DFT results

According to PBEsol+DMFT at 600 K with a fixed double counting, rhombohedral NbCr3S8 (space group R-3m, no. 166) has a magnetic ions' share of the states at the poorer edge of the gap by DMFT, taken as 0 if there is no gap or a wide band sets it of 0.00 %.
According to a photovoltaic cell's simulation (drift-diffusion, with HSE06's gap and AMSET on r²SCAN's bands), orthorhombic Sc2TeSe2 (space group Immm, no. 71) has a cell efficiency under the lamp of 4.44 %, a fill factor under the lamp of 59 %, a short-circuit current per watt under the lamp of 254 mA/W and an open-circuit voltage under the lamp of 0.30 V.
According to r2SCAN, cubic GeV4S8 (space group F-43m, no. 216) has a density of 3.77 g/cm³, an energy above competing phases of 4 meV/atom and a cohesive energy of 4.59 eV/atom. As measured, it has a density of 3.932 g/cm³ (cubic, calculated from X-ray cell).
According to the RPA on the volume (on r²SCAN's orbitals), tetragonal Al2Ag4Y (space group I4/mmm, no. 139) has a volume by the RPA of 18.15 Å³ per atom.
According to r2SCAN, orthorhombic In2RhCa (space group Pnma, no. 62) has a density of 6.95 g/cm³, an energy above competing phases of -36 meV/atom, a cohesive energy of 3.71 eV/atom and a states at Fermi level of 0.35 per eV per atom.
At the HSE06 level, tetragonal AlGaZnTe4 (space group I-4, no. 82) shows a computed band gap of 1.8 eV.
According to revTPSS, B2 NiAl (space group Pm-3m) has a computed band gap of 0.0 eV. In experiments on it, the band gap is 0 eV (CsCl structure, metallic, no gap).
According to r2SCAN, orthorhombic GaFeMn (space group Pnma, no. 62) has a shear modulus of 70 GPa and a Young's modulus of 178 GPa.
At the r2SCAN level, famatinite Cu3SbS4 (space group I-42m, no. 121) shows a shear modulus of 30 GPa and a Young's modulus of 80 GPa.
At the r2SCAN level, orthorhombic Zn5Hf3 (space group Cmcm, no. 63) shows a net magnetic moment of 0.0 μB/atom.
At the the RPA on the volume (on r²SCAN's orbitals) level, hexagonal NbKS2 (space group P63/mmc, no. 194) shows a volume by the RPA of 19.88 Å³ per atom. Measurements on it find a volume of 19.65 Å³/atom (diffraction).
At the r2SCAN level, a (10-13)-oriented C36 Laves phase Zn2Hf surface shows a surface energy of 1.9 J/m2.